Simulation summary

Calculations on Pb2HfTiO6 (I4mm) with PBEsol+U yield a calculated minimum direct band gap of 2.585 eV.

With ADP (force field), we obtain for Cu (Im-3m) (at 9 GPa) a H − H_hcp of 38.69 meV per atom.

Calculations on O6 Pb1 Sn1 Sr2 (Pmm2) with SevenNet-0 (machine-learned potential) yield a lowest optical phonon frequency at Γ (imaginary shown as negative) of -50.30 cm⁻¹.

Calculations on anatase TiO2 (I41/amd) (-1% uniaxial strain along [110]) with DFT (PBEsol) yield a unit-cell edge length a of 3.754 Å, a c lattice constant of 9.594 Å, a D_calc of 3.923 g/cm3, a ⟨dNN⟩ of 1.922 Å, a shortest O nearest-neighbour distance of 1.922 Å and a maximum distance from O to its first-shell neighbors of 1.984 Å. Experimentally, unstrained TiO2 (I41/amd) has a = 3.785, c = 9.494 Å (powder XRD). Experimentally, unstrained TiO2 (anatase, I41/amd) has a density of 3.84 g/cm³.